DFT results

crystal  space group  case  functional  calculated band gap [eV]  experimental value
TiSiO₄  F4̄3m  -  PBEsol  4.09  -
wurtzite InN  P6₃mc  (112̄0) face, d_slab = 8.8 Å  HSE06  1.17  bulk InN (wurtzite, P63mc): band gap = 0.7 eV (298 K, approximate)
CdCl₂  R3̄m  -  PBEsol+D3  3.48  band gap = 6.4 eV (single crystal, near-normal-incidence reflectance)
SnGe₂Se₃  P3m1  (112̄0) face, d_slab = 8.0 Å  PBEsol  0.66  -
vacancy-ordered double perovskite Cs₂ZrI₆  -  -  PBEsol  1.65  -
Ta₆AsP₅  P6̄2m  -  PBEsol  0.00  -
GaPN₂O  Cm  -  GW (G0W0@PBE)  5.92  -
MnFeGa2F10  C2/m  -  HSE06  3.36  -
ordered In₀.₅Ga₀.₅As₀.₈₇₅P₀.₁₂₅  Pm  -  PBE  0.00  -
ordered MgBr₁.₅Cl₀.₅  Cm  -  RPBE+D3  4.78  -
HfSnGe₃SiN₈  Pm  -  HSE06  2.70  -
Ga₂NP  P3m1  (112̄0) face, d_slab = 7.0 Å  r2SCAN  1.41  -
hcp La  -  (0001) face, d_slab = 11.9 Å  r2SCAN  0.00  bulk La (Fm-3m): band gap = 0 eV (a metal, no gap)
Sn₃ZnO₄  I4mm  2D slab, 1 monolayer  PBE0@PBE  4.24  -
vacancy-ordered double perovskite Rb2PdCl6  Fm-3m  (111) surface, 22.7 Å film  PBEsol  1.24  -
CdCl2-type CdBr₂  R3̄m  2D slab, N = 2 layers  r2SCAN+D4  3.69  bulk CdBr2 (R-3m): band gap = 4.5 eV